Computed values

Al2N5Sc2Y (R3m, no. 160)
functional: SevenNet-0 (machine-learned potential)
elastic constant C44: 101.7 GPa
Poisson's ratio (Hill): 0.348
polycrystalline longitudinal elastic wave velocity vl: 8.453 km s⁻¹
transverse acoustic velocity vT in polycrystalline form: 4.079 km s⁻¹
θD from the mean sound velocity: 614.5 K

AlIrSrTi (F-43m, no. 216)
functional: N12
remark: doubtful
static dielectric constant: 60

Ni2AgSn (F-43m)
functional: LDA
remark: doubtful: it includes the strain energy of another functional's geometry
formation energy: 0.1 eV atom⁻¹

AlLa3O9Y2 (P3m1, no. 156)
functional: BEEF-vdW
conduction-band effective mass: 0.92 m_0

Al2C6Cl10N2S4 (P-1, no. 2), pressurized to 6 GPa
functional: HSE06+D3
atomic volume: 17 Å^3/atom
experiment: Al2C6Cl10N2S4 (P-1) at ambient pressure: volume 22.63 Å³/atom (293 K, diffraction)

N2NbO4Sr2Ta (P4cc, no. 103)
functional: PBEsol
atomic volume: 13 Å^3/atom

MnPd4Sc5 (P4/mmm, no. 123), ferromagnetic (001) planes stacked antiferromagnetically
functional: MS0
net spin moment: 0.0 μB/atom

Mn2S3 (R-3c), at 3 GPa
functional: PBEsol+DMFT
largest persistent d-electron local moment in the paramagnet: 1.829 Bohr magnetons
maximum equal-time d-shell moment: 2.509 Bohr magnetons
m*/m_band: 3.878

B2Ni2PdRu (Fmm2, no. 42), (010) biaxial strain, ε = -1.6%
functional: PBEsol
computed bandgap energy: 0.0 eV

Ca4O10Ti3 (I4/mmm, no. 139)
functional: HSE06
computed Eg (direct): 3.859 eV

Cu2O6SnZn3 (P31m, no. 157)
functional: PBEsol
frequency of the lowest Γ-point optical mode (negative values denote imaginary frequencies): -35.44 cm⁻¹

Al10Co3NiTi2 (Amm2, no. 38), uniaxial strain ε = -1.6% along [010]
functional: r2SCAN
DOS within ~0.4 eV of EF: 0.401 states/eV per atom
energy difference ΔE with respect to the unstrained lattice: 2.979 meV per atom
uniaxial stress σ (positive in tension): -4.566 GPa

FH11Y4 (Cm, no. 8)
functional: r2SCAN+D3(BJ)
atomic volume: 10 Å^3/atom

CsCl-type cobalt monosilicide, uniaxial strain ε = +1.6% along [001]
functional: PBEsol
DOS within ~0.2 eV of EF: 0.834 states/eV per atom
⟨vF⟩: 2.626 10⁵ m/s
spin polarisation of the electronic states near the Fermi level: -50.33 %
largest on-site spin moment: 0.469 Bohr magnetons
energy difference ΔE with respect to the unstrained lattice: -1.786 meV per atom
uniaxial stress σ (positive in tension): -1.713 GPa

PtTe6TiV (Cm, no. 8)
functional: HSE06+D3(BJ)
net spin moment: 0.2 μB/atom

CdMgSe3Zn (P63mc, no. 186), pressurized to 6 GPa
functional: SCAN0
lowest photon energy hν with α ≥ 10 μm⁻¹: 4.623 eV
reflectivity R(λ = 589 nm): 15.13 %
589 nm refractive index: 2.273
imaginary part of the refractive index at 589 nm: 0.000
193 nm refractive index: 2.991
imaginary part of the refractive index at 193 nm: 1.120

MoTe8TiW2 (P3m1, no. 156), uniaxial strain ε = -1.6% along [1-100]
functional: rev-vdW-DF2
atomic volume: 26 Å^3/atom

Ca8Cu (Fm-3m, no. 225)
functional: PBEsol
arithmetic mean of the Voigt and Reuss shear moduli: 9.92 GPa
Hill Young's modulus EH: 25.54 GPa
elastic constant C11: 29.18 GPa
elastic constant C12: 15.34 GPa
elastic constant C44: 12.64 GPa
Poisson's ratio (Hill): 0.287

Co6SiSb (P4/mmm)
functional: PBEsol
formation energy: -0.1 eV atom⁻¹

Ca3Ga2O6 (I4/mmm)
functional: LDA
computed Eg (direct): 2.466 eV

CdHg3S4 (P-43m, no. 215), (110) biaxial strain, ε = +3%
functional: Stillinger-Weber (force field)
energy difference ΔE with respect to the unstrained lattice: 15.59 meV per atom
mean in-plane stress σ∥ (positive = tensile): 3.253 GPa

CaPbTe2 (P4/mmm, no. 123)
functional: optB88-vdW
formation energy: -1.1 eV atom⁻¹

Pb4SSeTe2 (I-4, no. 82)
functional: HSE06
computed Eg (direct): 1.056 eV

Pb4Te5Zn (C2/m, no. 12)
functional: PBEsol
atomic volume: 31 Å^3/atom